DFT results

Calculations on PbZrBa2O6 (I4/m) (ε_biax = +0.8% in the (001) plane) with PBEsol yield a unit-cell edge length a of 5.991 Å, a c-axis length of 8.454 Å, a calculated density of 7.324 g/cc, an average nearest-neighbor distance ⟨dNN⟩ of 2.233 Å, a shortest O–neighbor distance in the first coordination shell of 2.071 Å and a longest O bond length in the first coordination shell of 2.184 Å.

Calculations on Sn2InCuO6 (Pmm2) with MACE-MPA-0 (machine-learned potential) yield an atomic volume of 14.6 A^3/atom.

Calculations on chalcopyrite MgSiN2 (-1% [001] uniaxial strain) with PBEsol yield a harmonic average of the effective mass of holes over crystal directions of 1.404 m₀, a total energy per atom referenced to zero strain of 0.250 meV per atom and a σ (uniaxial, tension positive) of -0.737 GPa.

Calculations on dhcp Pd with PBE yield a bulk modulus K of 171 GPa. Experiment gives Pd (fcc, Fm-3m) a bulk modulus of 180.8 GPa.

With LDA, we obtain for Cd2Pb6S3Se5 (Pm) a calculated min. direct gap of 0.429 eV.

With SevenNet-l3i5 (machine-learned potential), we obtain for Zr3Al3C5 (P63/mmc) (+1% uniaxial strain along [0001]) a total energy per atom referenced to zero strain of 1.017 meV per atom and a σ (uniaxial, tension positive) of 2.631 GPa.

Calculations on NaSr2LaTi4O12 (P-42m) (+1.6% biaxial strain in the (001) plane) with PET-OMat-S (machine-learned potential) yield a total energy per atom referenced to zero strain of 5.487 meV per atom and an average of the two in-plane principal stresses (tension taken as positive) of 4.481 GPa.

Calculations on Co6MgGe3Si3 (P-6m2) with PET-OMat-S (machine-learned potential) (remark: without LO-TO splitting) yield a highest phonon wavenumber at q = 0 (without LO–TO splitting) of 439 cm^-1.

Calculations on ordered Ta0.375Nb0.625 (Pmmm) with MS2 yield an atomic volume of 17.9 A^3/atom.

With PBEsol, we obtain for NbP (P-6m2) (ε_biax = +1% in the (0001) plane) a lowest zone-center optical phonon frequency (negative if imaginary) of 340.7 cm^-1.

With r²SCAN, we obtain for ordered Ge0.5Si0.5O2 (P2) (-0.5% [001] uniaxial strain) an electron band mass of 0.51 m₀.

With RPBE, we obtain for Cs2Pt3S2Se2 (Fmm2) (+2% biaxial strain in the (001) plane) a harmonic average of the effective mass of holes over crystal directions of 0.983 m₀.

With PBEsol, we obtain for ordered Zr0.5Ti0.5Si (Pmmn) an atomic volume of 16.2 A^3/atom.

With LDA, we obtain for Ta2SbVO10 (Pm) a unit-cell edge length a of 6.100 Å, a b of 3.707 Å, a c-axis length of 7.133 Å, a calculated density of 7.169 g/cc, an average nearest-neighbor distance ⟨dNN⟩ of 1.885 Å and an interaxial angle β in the conventional cell of 94.14 deg.

Calculations on AlLaCaO4 (I4mm) (lattice fixed to that of SrLaAlO4) with PBEsol yield a lowest zone-center optical phonon frequency (negative if imaginary) of 107.9 cm^-1.

Calculations on 1T-SnSe2 (P-3m1) (-3% biaxial strain in the (0001) plane) with PBE+D3(BJ) yield an atomic volume of 24.8 A^3/atom. Experiment gives unstrained SnSe2 (P-3m1) a volume of 25.74 Å³/atom (diffraction).

With PET-OMAD-S (machine-learned potential), we obtain for AlB2-type NbB2 (ε_biax = +2.4% in the (0001) plane) an atomic volume of 9.4 A^3/atom.

With EAM (force field), we obtain for Ti2CoAl3 (Pmm2) an atomic volume of 16.0 A^3/atom.

With rev-vdW-DF2, we obtain for 1T-CrSe2 ((0001) biaxial strain, ε∥ = +1.5%, ε⊥ = 0) an average nearest-neighbor distance ⟨dNN⟩ of 2.492 Å, a shortest Se–neighbor distance in the first coordination shell of 2.492 Å and a longest Se bond length in the first coordination shell of 2.492 Å.

With PBE, we obtain for CdZn2O3 (Cmc2_1) an atomic volume of 13.7 A^3/atom.

With revPBE, we obtain for cubic SrTiO3 (Pm-3m) (at 4 GPa) an atomic volume of 12.1 A^3/atom. When SrTiO3 (Pm-3m) at ambient pressure is measured, the volume is 11.91 Å³/atom (diffraction).

With PET-OMat-S (machine-learned potential), we obtain for SiC7 (P-43m) (ε_biax = +0.8% in the (001) plane) a total energy per atom referenced to zero strain of 2.006 meV per atom and an average of the two in-plane principal stresses (tension taken as positive) of 5.852 GPa.

With LDA, we obtain for Zn4P3 (R-3m) an E_f of 0.11 eV atom⁻¹.

Calculations on AlInCd2O5 (P6_3/mmc) with r²SCAN yield an electron band mass of 0.23 m₀.

Calculations on fluorite TiO2 (Fm-3m) with SCAN yield a calculated energy band gap of 1.56 eV. Experiment gives TiO2 (phase not stated) a band gap of 3.0 eV (bulk).

With PBE+D3(BJ), we obtain for ordered MoS1.5Te0.5 (Imm2) an E_f of -0.79 eV atom⁻¹.

Calculations on LaCsS2 (R-3m) (ε_biax = +3% in the (0001) plane) with PBEsol yield an atomic volume of 32.6 A^3/atom.

Calculations on MgGePb2N4 (I-4) with PET-MAD-S 1.6 (machine-learned potential) yield an atomic volume of 15.3 A^3/atom.

With PBE, we obtain for ZnCdBeS3 (P3m1) (remark: without LO-TO splitting) a highest phonon wavenumber at q = 0 (without LO–TO splitting) of 582 cm^-1.

With optB88-vdW, we obtain for PtSnTe4 (C2/m) an atomic volume of 30.2 A^3/atom.

Calculations on a nanosheet of MoSeTe (uniaxially strained in-plane by +0.75%, normal to a shortest lattice vector) with rSCAN yield an electron band mass of 0.55 m₀.

Calculations on V6PN2 (P-31m) with PBEsol (remark: without LO-TO splitting) yield a highest phonon wavenumber at q = 0 (without LO–TO splitting) of 654 cm^-1.